antiperovskite Fe3RhN (Pm-3m) by revTPSS → calculated E_gap 0.0 eV
AsCu3Se4 (I-42m), under 3 GPa by CHGNet 0.3.0 (machine-learned potential) → volume per atom 21 Å^3/atom
ZrMoN2 (P-6m2), +0.5% biaxial strain in the (0001) plane by PET-OMAD-S (machine-learned potential) (remark: without LO-TO splitting) → highest optical phonon frequency at Γ 578 cm^-1
WMo (Cmmm) by r²SCAN+SOC → density of states N(E) averaged over approximately EF ± 0.2 eV 0.459 states/eV per atom
Cd3Mg3SSe5 (P3m1) by SevenNet-l3i5+D3(BJ) (machine-learned potential) → bulk modulus 50 GPa
V2O5 (vanadium(V) oxide) (Cm), at the lattice parameters of Ta2O5 by WC (remark: doubtful) → hole effective mass mh* harmonically averaged over directions 1.510 m_0
ReS4Se4W3 (P3m1), under 4 GPa by r2SCAN → density of states N(E) averaged over approximately EF ± 0.4 eV 0.218 states/eV per atom
Co2Fe3 (I4/mmm), (001) in-plane biaxial strain of +0.75% by revPBE → calculated E_gap 0.0 eV
As2Ga2InP (Imm2) by PBE → G_VRH 37.09 GPa, isotropic Young's modulus in the Voigt–Reuss–Hill (VRH) scheme 92.39 GPa, Poisson's ratio (Voigt–Reuss–Hill average) 0.246, theoretical Vickers hardness (Hv, empirical model) 5.600 GPa, polycrystalline longitudinal sound velocity 4.734 km s⁻¹
CPb3 (Pm) by r²SCAN+rVV10 → density of states N(E) averaged over approximately EF ± 0.4 eV 0.352 states/eV per atom
N2SiZr (P4/mmm) by PBEsol → density of states N(E) averaged over approximately EF ± 0.2 eV 0.417 states/eV per atom, mean carrier speed at the Fermi energy 7.389 10⁵ m/s
CdO4Pb3, atomically thin sheet, +1.6% in-plane biaxial strain by HSE06@PBE (remark: doubtful) → EA 2.5 eV
Mn2Ti (P63/mmc), (0001) in-plane biaxial strain of +2% by PBE → (0001) out-of-plane strain -1.847 %
NaAl2P (P6222) by PBE → formation energy per atom -0.1 eV atom⁻¹
Hf3NbO8 (Pm-3m) by PBE+SOC → calculated E_gap 0.0 eV
hcp palladium (P63/mmc), under +4.5% shear between [1-100] and [0001] by rev-vdW-DF2 → density of states N(E) averaged over approximately EF ± 0.2 eV 2.361 states/eV per atom, mean carrier speed at the Fermi energy 2.247 10⁵ m/s, E_strained − E_unstrained 2.783 meV per atom, shear stress τ 1.288 GPa
In4Ga3AlN8 (P3m1), -0.5% biaxial strain in the (11-20) plane by GFN1-xTB (tight binding) → volume per atom 15 Å^3/atom
ordered W0.5Mo0.5O3 (P4mm), (001) in-plane biaxial strain of -2.4% by PBE (remark: without LO-TO splitting) → highest optical phonon frequency at Γ 1047 cm^-1
HgTi3 (Pm-3m) by LDA (remark: without LO-TO splitting) → highest optical phonon frequency at Γ 246 cm^-1
WSe3 (tungsten triselenide) (P6/mmm) by PBEsol → volume per atom 32 Å^3/atom
ordered In0.5Ga1.5O3 (R-3) by HSE06 → calculated E_gap 3.4 eV; vs lab value: In0.5Ga1.5O3 (alloy, monoclinic beta-Ga2O3 type (dominant), C2/m): band gap = 4.55 eV (film)
Ag9AuIn2 (P4/mmm) by r2SCAN (remark: doubtful) → density of states N(E) averaged over approximately EF ± 0.4 eV 0.237 states/eV per atom
Cl3Cs2I3Si (R3m), at the lattice parameters of Cs2GeCl3I3 by PBE → calculated minimum vertical band gap 1.138 eV
ordered Ta0.5Nb0.5N (P3m1), uniaxial strain ε = +1% along [11-20] by PET-MAD-S 1.6 (machine-learned potential) → volume per atom 11 Å^3/atom